Computed values

TiAg [P4/mmm, no. 123] by EAM (force field) -> ΔE relative to the R3̄m configuration 23.68 meV atom⁻¹
Au₄In₃Sn₃ [P2/c, no. 13] by hybrid DFT (HSE06) -> calculated VBM–CBM gap 0.00 eV
Y₄CoCuS₂ [Amm2, no. 38], (001) biaxial strain, ε∥ = +3%, ε⊥ = 0 by DFT-PBEsol -> density of states within about 0.2 eV of the Fermi energy 0.636 states/eV per atom, E_strained − E_unstrained 22.91 meV atom⁻¹, direction-averaged in-plane stress σip (positive for tension) 5.736 GPa
Ba₃ScTi₂O₉ [P3̄m1, no. 164], same cell size and shape as Ba₃ScMn₂O₉ by DFT (r2SCAN) -> density of states within about 0.4 eV of the Fermi energy 0.553 states/eV per atom
Sr₂TiSnO₆ [Pmm2, no. 25] by DFT (r2SCAN) -> calculated lowest direct band-gap energy E_dir 3.267 eV
SrPbZn₂Cl₈ [I4̄, no. 82], same cell size and shape as SrCaZn₂Cl₈ by hybrid DFT (HSE06) -> calculated lowest direct band-gap energy E_dir 5.584 eV, optical transition energy (median) 9.972 eV
MgSn₅O₆ [P4mm, no. 99], pressure: 3 GPa by HSE06@PBE -> calculated VBM–CBM gap 0.60 eV
C₂₈H₁₆S₂ [P2₁/c, no. 14] by PET-OMAD-S+D3(BJ) (machine-learned potential) -> volume 9.5 Å^3/atom; vs experimental value: volume = 10.14 Å³/atom (113 K, diffraction)
CdHg₂ZnS₄ [P1, no. 1] by Stillinger-Weber (force field) -> volume 23.7 Å^3/atom
Na₂VS₂F [C2/m, no. 12], +3.38% shear deformation between [010] and [100] by HISS -> E_strained − E_unstrained 2.393 meV atom⁻¹, shear stress 1.377 GPa
tetragonal LiYO₂ by DFT-PBEsol (remark: doubtful) -> direction-averaged hole mass mh (harmonic mean) 0.905 m_0
TiTaCr₄ [F4̄3m, no. 216] by DFT (r2SCAN) -> volume 13.4 Å^3/atom
Ni₇Ag₄ [C2/m, no. 12] by DFT-PBEsol -> density of states within about 0.4 eV of the Fermi energy 1.345 states/eV per atom, spin polarization near the Fermi level -50.43 %, max. atomic spin moment ms 0.562 μ_B
Mn₆InGa₃Al₂ [Cm, no. 8] by DFT-PBEsol -> ΔHf -0.09 eV atom⁻¹
La₂CdZnBi₂O₂ [P4̄m2, no. 115] by MACE-MPA-0 (machine-learned potential) -> Voigt–Reuss–Hill shear modulus 15.93 GPa, polycrystalline Young's modulus (Hill) 42.69 GPa, elastic tensor component C11 78.67 GPa, elastic tensor component C12 44.96 GPa, elastic tensor component C13 31.60 GPa, elastic tensor component C33 47.97 GPa
VTi2 [Fd-3m] by PBEsol+SOC -> calculated VBM–CBM gap 0.00 eV